Calculated properties

| Formula | Space group | System | measured | Method | Remark | Result |
|---|---|---|---|---|---|---|
| MgSc₂GeO₆ | P3̄m1 | biaxially strained by +1.6% in the (0001) plane | - | DFT (LDA) | - | energy relative to the unstrained structure 3.594 meV per atom; ⟨σ∥⟩ (tension positive) 3.202 GPa |
| In₃Ga₂N₄As | R3m | ε_[0001] = +0.75%, uniaxial | - | r²SCAN+SOC | - | mean density of states in a window of roughly ±0.2 eV centred on EF 0.055 states/eV per atom; energy relative to the unstrained structure 0.515 meV per atom; longitudinal stress in uniaxial tension (+) or compression (−) 1.510 GPa |
| MgZn₅O₆ (magnesium zinc oxide) | P3̄m1 | uniaxial strain ∥ [0001]: +1%, transverse dimensions constant | - | MACE-MPA-0 (machine-learned potential) | - | energy relative to the unstrained structure 0.930 meV per atom; longitudinal stress in uniaxial tension (+) or compression (−) 2.929 GPa |
| La-Ag-Al compound LaAg₃Al₂ | P6/mmm | - | volume 20.21 Å³/atom (diffraction) | DFT (r2SCAN) | - | volume per atom 20 Å³/atom |
| Rb₂CaThSe₄ (rubidium calcium thorium selenide) | P2/m | - | - | DFT (PBEsol) | - | K0 34 GPa |
| BaAlSnH (barium aluminum tin hydride) | P3m1 | - | - | DSH | - | calculated minimum direct band gap 1.536 eV |
| MnC2N2SeS | Cm | - | - | DFT (LDA) | not the ground state | ΔHf 0.1 eV/atom |
| BiIn₃Se₆ (bismuth indium selenide) | Pm | lattice fixed to that of BiSb₃Se₆ | - | HSE06+D3(BJ) | - | calculated band gap 1.0 eV |
| CsLaS₂ (cesium lanthanum sulfide) | R3̄m | - | - | DFT (PBEsol) | - | lowest optical-branch frequency at the BZ center (negative for an imaginary mode) 55.70 cm⁻¹; orientation-averaged phonon thermal conductivity at 300 K 2.786 W/(m K); lattice thermal conductivity κ⊥ (normal to c) at 300 K 3.202 W/(m K); κL,c(300 K) 1.955 W/(m K); isotropic average of the lattice thermal conductivity tensor at 300 K in the absence of isotopic disorder 2.790 W/(m K) |
| alpha-divanadium pentoxide | Pmmn | - | smallest direct gap 2.3 eV (powder, diffuse reflectance) | evGW0@r²SCAN | - | calculated minimum direct band gap 4.386 eV |
| elemental sulfur | P3₂21 | - | S (Fddd): volume 25.76 Å³/atom (298 K, diffraction) | DFT (LDA) | doubtful: it relaxed to a cell whose proportions differ from the given one's by over 8% | volume per atom 21 Å³/atom |
| Na₂AcScSe₄ (sodium actinium scandium selenide) | P2/m | - | - | DFT (PBEsol) | - | static dielectric constant ε0 21 |